{"compound": "SnSi₂O₆", "space_group": "C2", "system": "with the lattice vectors of TiSi₂O₆", "method": "r2SCAN+rVV10", "electron effective mass [electron masses]": 0.56}
{"compound": "ordered In₀.₅Ga₀.₅P", "space_group": "Cm", "system": "external pressure of 0.5 GPa", "method": "PBE+D3", "electron effective mass [electron masses]": 0.08, "expt.": "In0.5Ga0.5P (alloy, F-43m): electron mass 0.092 m_e (film, optically detected cyclotron resonance)"}
{"compound": "ordered In₀.₅Ga₀.₅AlO₃", "space_group": "R3", "system": "uniaxial ε_[112̄0] = +3%, ε⊥ = 0", "method": "PBEsol", "electron effective mass [electron masses]": 0.29}
{"compound": "ordered Na₂AuSb₀.₅As₀.₅", "space_group": "Amm2", "system": "under biaxial strain of +0.75% in the (100) plane", "method": "PBE", "remark": "doubtful", "electron effective mass [electron masses]": 0.13}
{"compound": "MoSSe", "space_group": "P3m1", "system": "under biaxial strain of +0.75% in the (0001) plane", "method": "PBE+D3(BJ)", "electron effective mass [electron masses]": 0.61}
{"compound": "Mg₇SeSTe₅", "space_group": "Cm", "method": "LDA", "electron effective mass [electron masses]": 0.19}
{"compound": "PtNa₂C₂", "space_group": "P3̄m1", "method": "PW91", "electron effective mass [electron masses]": 0.15}
{"compound": "MgPbSSe", "space_group": "R3m", "method": "PBEsol", "electron effective mass [electron masses]": 0.27}
{"compound": "ordered Sn₀.₂₅Ge₀.₂₅Si₀.₅O₂", "space_group": "P321", "system": "P321 chemical order, 100% hetero-pairs", "method": "PBEsol+D3", "electron effective mass [electron masses]": 0.61}
{"compound": "Ti₂LaKO₆", "space_group": "Pmm2", "method": "LDA", "electron effective mass [electron masses]": 0.58}
{"compound": "ordered W₀.₅Mo₀.₅S₀.₂₅Se₁.₇₅", "space_group": "Cm", "system": "under biaxial strain of -1.5% in the (100) plane", "method": "PBE+D3(BJ)", "remark": "doubtful", "electron effective mass [electron masses]": 0.45}
{"compound": "Sc₄N₃F₃", "space_group": "C2", "system": "uniaxial ε_[100] = +2%, ε⊥ = 0", "method": "PBE", "electron effective mass [electron masses]": 1.91}
{"compound": "CaRb₂H₄", "space_group": "I4/mmm", "system": "-3% (110) biaxial strain, out-of-plane dimension fixed", "method": "r²SCAN", "electron effective mass [electron masses]": 0.77}
{"compound": "YAlO₃ (yttrium monoaluminate)", "space_group": "R3̄c", "method": "AM05", "electron effective mass [electron masses]": 1.06}
{"compound": "GeSc₂SeTe₃", "space_group": "Imm2", "method": "PBE", "electron effective mass [electron masses]": 0.45}
{"compound": "Al₂GaB₂N₅", "space_group": "R3m", "method": "r²SCAN", "electron effective mass [electron masses]": 0.41}
{"compound": "B3PAsSb", "space_group": "P3m1", "method": "r²SCAN", "electron effective mass [electron masses]": 0.32}
{"compound": "Hf2SnS3Se3", "system": "sheet, -3% biaxial strain in its plane", "method": "PBEsol", "remark": "doubtful: the gap is so narrow that the bands may be inverted", "electron effective mass [electron masses]": 0.33}
{"compound": "Sr2PbTi3O9", "space_group": "P4/mmm", "method": "TPSS", "electron effective mass [electron masses]": 0.61}
{"compound": "InAl₅Sb₆", "space_group": "P31m", "method": "optB88-vdW", "electron effective mass [electron masses]": 0.16}
{"compound": "beta-lutetium disilicate", "system": "with the lattice vectors of Sc₂Si₂O₇", "method": "PBE", "electron effective mass [electron masses]": 0.48}
{"compound": "AlGa₅As₆", "space_group": "P4̄m2", "system": "external pressure of 6 GPa", "method": "r²SCAN", "remark": "doubtful", "electron effective mass [electron masses]": 0.30}
{"compound": "hexagonal yttrium(III) oxide", "space_group": "P3̄m1", "system": "external pressure of 10 GPa", "method": "PBE", "electron effective mass [electron masses]": 0.81}
{"compound": "PbMgO₂", "space_group": "Amm2", "system": "-1.5% (010) biaxial strain, out-of-plane dimension fixed", "method": "PBE", "electron effective mass [electron masses]": 0.39}